Calculated properties

Task: estimate the DFT-PBEsol result for SnPbTe2 (space group P4/nmm) (4 + 4 superlattice).
Answer: cell volume per atom 32.3 Å3/atom

Q: What does HSE03+SOC give for NbZrCN (space group Pmma)?
A: The cell volume per atom is 11.5 Å3/atom.

Q: What does DFT-PBEsol give for CuPdSn (space group I4/mmm)?
A: The cell volume per atom is 16.3 Å3/atom.

Task: estimate the DFT-HSE06 result for LuLaO3 (space group P2/c) (SL with (m, n) = (2, 2)).
Answer: cell volume per atom 14.5 Å3/atom

Q: What does DFT-HSE06 give for PbLiNaGeBr6 (space group R3)?
A: The cell volume per atom is 32.9 Å3/atom.

Q: What does PET-OMat-S (machine-learned potential) give for CrB (space group Cmcm)?
A: The cell volume per atom is 8.3 Å3/atom.
Measurements on CrB (Cmcm) find a volume of 8.50 Å³/atom (diffraction).

Q: What does PET-MAD-S 1.6 (machine-learned potential) give for WMoSiGe3 (space group Cm) (SL with (m, n) = (2, 2))?
A: The cell volume per atom is 14.6 Å3/atom.

Task: estimate the DFT-r2SCAN result for WNiRh (space group C2/m) (2 + 2 superlattice).
Answer: cell volume per atom 13.4 Å3/atom